Calculated properties

InAlPAs (P3m1) (-3% uniaxial strain along [1-100]) was studied in PBEsol on HSE06 bands+SOC (remark: doubtful), where its electron mobility parallel to the applied stress at room temperature equals 116.1 cm² V⁻¹ s⁻¹.
hexagonal molybdenum(IV) telluride (-0.5% uniaxial strain along [11-20]) was studied in PBEsol on HSE06 bands+SOC, where its electron mobility parallel to the applied stress at room temperature equals 158.7 cm² V⁻¹ s⁻¹, its mean electron mobility transverse to the applied stress at room temperature equals 153.2 cm² V⁻¹ s⁻¹, its directionally averaged hole mobility at room temperature equals 109.1 cm² V⁻¹ s⁻¹, its μp (∥ stress, 300 K) equals 137.4 cm² V⁻¹ s⁻¹ and its average hole mobility perpendicular to the stress at room temperature equals 94.87 cm² V⁻¹ s⁻¹.
Experiment gives SiC (4H, P63mc) an electron mobility of 400 cm²/(V s) (1e+18 carriers per cm³, approximate value). Experiment gives unstrained SiC (6-layer polytype, P63mc) a hole mobility of 90 cm²/(V s) (300 K, handbook's upper value for pure samples). 2H-SiC (P63mc) (+1.2% uniaxial strain along [1-100]) was studied in PBEsol on HSE06 bands+SOC (remark: doubtful), where its electron mobility parallel to the applied stress at room temperature equals 1369 cm² V⁻¹ s⁻¹ and its μp (∥ stress, 300 K) equals 109.3 cm² V⁻¹ s⁻¹.
YScIn2N4 (P4mm) was studied in PBEsol on HSE06 bands+SOC, where its electron mobility parallel to the applied stress at room temperature equals 0.001 cm² V⁻¹ s⁻¹, its directionally averaged hole mobility at room temperature equals 70.46 cm² V⁻¹ s⁻¹, its basal-plane hole mobility at room temperature equals 49.74 cm² V⁻¹ s⁻¹, its μh (∥ c, 300 K) equals 111.9 cm² V⁻¹ s⁻¹, its μp (∥ stress, 300 K) equals 111.9 cm² V⁻¹ s⁻¹ and its average hole mobility perpendicular to the stress at room temperature equals 49.74 cm² V⁻¹ s⁻¹.